| Crystal | Symmetry | System | Theory | Calculated electronic band gap [eV] | experimental value |
|---|---|---|---|---|---|
| CaRhO6I | P312, no. 149 | - | r2SCAN meta-GGA | 2.0 | - |
| Ti2WRh3 | P4/mmm, no. 123 | - | r²SCAN+SOC | 0.0 | - |
| SrCuH3 | Cmc21, no. 36 | - | mBEEF | 1.7 | - |
| ordered HgS0.75Te0.125Se0.125 | Pm, no. 6 | - | HSE06 hybrid DFT | 0.3 | - |
| Cu2SiS3 | Cmc21, no. 36 | - | HSE06 hybrid DFT | 2.4 | Cu2SiS3 (Cc): band gap = 2.56 eV (powder) |
| ordered Cd0.5Zn0.5SiSb0.5P1.5 | P1, no. 1 | - | DFT-LDA | 0.9 | - |
| ordered In0.2Al0.8P | I-4, no. 82 | - | r2SCAN meta-GGA | 2.0 | - |
| Nb3V3Al2 | I4mm, no. 107 | - | WC | 0.0 | - |
| ScYN2 | P4/nmm, no. 129 | - | B1WC | 1.0 | - |
| Sr2PtI | P21/m | - | HSE12 | 0.0 | - |
| WBiO4 | Pnc2, no. 30 | - | HSE12s | 0.0 | - |
| Ba2AuAs | Fm-3m | - | optB88-vdW | 0.6 | - |
| rock-salt TaC | - | +4.5% uniaxial strain along [110], other dimensions held | HSEsol | 0.0 | - |
| GaAl3N3P | Cm, no. 8 | +3% biaxial strain in the (010) plane, other dimensions held | HSE06 hybrid DFT | 0.0 | - |
| ordered Cu2HgSi0.5Ge0.5S4 | Pm, no. 6 | -0.5% uniaxial strain along [100] | r2SCAN meta-GGA | 0.6 | - |
| Sc3SiO | P4/mbm, no. 127 | - | HSE06 hybrid DFT | 0.0 | - |